Computed values

β-AlLi (Fd3̄m) by RPBE -> volume 16 Å³/atom
CdZnO₂ (P4/mmm) by DFT (PBE) -> volume 12 Å³/atom
Li3Sb (Fm-3m) by MS2 -> volume 17 Å³/atom; vs measured: volume = 17.64 Å³/atom (diffraction)
NbTaN₂ (P6̄m2), superlattice period 1 + 1 by PET-OMat-S (machine-learned potential) -> volume 11 Å³/atom
AuCaSb (F4̄3m) by r²SCAN+D3(BJ) -> volume 25 Å³/atom; vs measured: AuCaSb (P63/mmc): volume = 23.85 Å³/atom (diffraction)
rutile SnO2 (P42/mnm), at 6 GPa by PET-OMAD-S (machine-learned potential) -> volume 12 Å³/atom; vs measured: SnO2 (P42/mnm) at ambient pressure: volume = 11.91 Å³/atom (diffraction)
AlInO₃ (R3m), biaxial ε∥ = -2.4%, (0001) plane by DFT (PBEsol) -> volume 11 Å³/atom
alpha-Ga by WC -> volume 20 Å³/atom; vs measured: volume = 19.59 Å³/atom (diffraction)